Computed values

Compound	Space group	Case	Functional	Result	measured
Ca3Ga3TaSi2O14	P321	-	r2SCAN+rVV10	E_coh 6.15 eV atom⁻¹	-
D022 NbAl3	-	-	optB86b-vdW	volume per atom 15.9 Å3/atom	-
Os	P63/mmc	-	RPBE	G (polycrystalline average) 255 GPa; Young's modulus of a randomly oriented polycrystal 626 GPa; Poisson's ratio of a randomly oriented polycrystal 0.229; C11 710 GPa; C12 213 GPa; C13 208 GPa	shear modulus = 275.2 GPa (single crystal, Hill average of measured single-crystal constants), Young's modulus = 675.2 GPa (single crystal, Hill average of measured single-crystal constants), Poisson's ratio = 0.25 (hexagonal, 293 K), C11 = 749.5 GPa (single crystal, 300 K), C12 = 229.9 GPa (single crystal, 300 K), C13 = 217.8 GPa (single crystal, 300 K)
zinc-blende BeS	F-43m	-	r2SCAN+rVV10	a 4.858 Å	a = 4.865 Å (sphalerite, 298 K)
O'3-NaNiO2	C2/m	-	LAK	computed minimum direct band gap 0.85 eV	-
Cs3Sb2Br9	P-3m1	-	MS2	computed energy gap 2.07 eV	optical gap = 2.66 eV (powder, exciton absorption peak)
Ba4Ag3Ge20	Pm-3n	-	AM05	volume per atom 23.4 Å3/atom	volume = 23.59 Å³/atom (diffraction)
cubic EuB6	Pm-3m	-	vdW-DF3-opt2	C33 448 GPa; C44 65.1 GPa; C66 65.1 GPa	C44 = 60 GPa (single crystal, 200 K, ultrasonic)
hexagonal ZrCl3	P6_3/mcm	-	DFT-PBEsol	E_f -1.84 eV atom⁻¹	ZrCl3 (phase not stated): formation enthalpy = -179 kcal/mol (single crystal, 298.15 K)
orthorhombic Ni3B	Pnma	-	DFT-PBEsol	E_f -0.30 eV atom⁻¹	formation enthalpy = -88.9 kJ/mol (orthorhombic, 298 K)
monoclinic B4C	Cm	-	vdW-DF2	bulk elastic modulus 226 GPa	B4C (R-3m): bulk modulus = 234.9 GPa (ceramic, 298 K, ultrasonic)
monoclinic Pb4(BO3)2(SO4)	P2_1/c	-	r2SCAN, corrected for spin-orbit coupling	E_f -1.73 eV atom⁻¹	-
MnPt	P4/mmm	-	DFT-r2SCAN	a 2.952 Å; unit-cell parameter c 3.453 Å	a = 2.726, c = 3.712 Å (diffraction)
211 MAX phase Nb2AlC	-	-	revTPSS	volume per atom 14.4 Å3/atom	-
rock-salt SrTe	Fm-3m	-	optB86b-vdW	volume per atom 36.8 Å3/atom	-
monoclinic Rb4Ge(P2S6)2	C2/c	cell and ions relaxed in r2SCAN+rVV10	G0W0 and the Bethe-Salpeter equation, for the lowest exciton, which may be dark or indirect	computed Eg (optical) 3.14 eV	Rb4Ge(P2S6)2 (monoclinic): band gap = 3.0 eV